Computed values

r2SCAN+rVV10 gives AgAlTeSe (space group I2_12_12_1, #24) a formation energy per atom of -0.54 eV/atom.
DFT-r2SCAN predicts that Ca7Co8N8 (space group P-4m2, #115) has a formation energy per atom of -0.55 eV/atom.
r2SCAN+rVV10 gives KY2PaO6 (space group P-3m1, #164) a G of 58 GPa and a Young's modulus of 149 GPa.
DD-r2SCANH with spin-orbit coupling gives AuScO2 (space group R-3m, #166) a calculated energy gap of 2.99 eV.
In experiments on HfO2 (phase not stated), the smallest direct gap is 5.9 eV. DFT-r2SCAN predicts that HfO2 (space group P-3m1) has a calculated minimum direct band gap of 5.50 eV.
DFT-r2SCAN predicts that the (11-24) Ca12NiCu11As12 surface (space group P-62m, #189) (remark: on the NiCu5As6 side of (11−24), next to Ca and Ni) has an E_FS(CH4 dissociation, adjacent fragments, r²SCAN) of -0.41 eV.
HSE06 with spin-orbit coupling predicts that NaPb2BiSe4 (space group C2/m, #12) has a calculated energy gap of 0.44 eV.
Experimentally, NaNbO3 (Pbcm) has a smallest direct gap of 4.45 eV (295 K, spectroscopic ellipsometry). DFT-HSE06 gives NaNbO3 (space group R3c, #161) a calculated minimum direct band gap of 4.30 eV.